Computed values

LDA gives monoclinic bismuth selenoiodide (BiSeI) [P2$_1$/m] (remark: doubtful: it includes the strain energy of another functional's geometry) an E$_{form}$ of -0.55 eV/atom. As measured, BiSeI (Pnma) has a formation enthalpy of -103 kJ/mol (at 298 K, by electromotive force measurements).